DFT results

Formula  Symmetry  Case  Theory  Calculated minimum direct band gap [eV]  experimental value
zinc-blende BP  F-43m  (110) surface, 20.8 Å film  DFT (PBE)  1.432  BP (F-43m): smallest direct gap 4.25 eV (film, photo- and electroreflectance)
InAl4Sb5  Imm2  (100) surface, 4.5 Å film  DFT (PBE)  1.396  -
PbBi2Se4  R-3m  sheet, 1 layer  DFT (PBE)  1.177  bulk PbBi2Se4 (R-3m): band gap 0.32 eV
HfZrSe₄  C2/m, monoclinic  -  GLLB-SC  0.719  -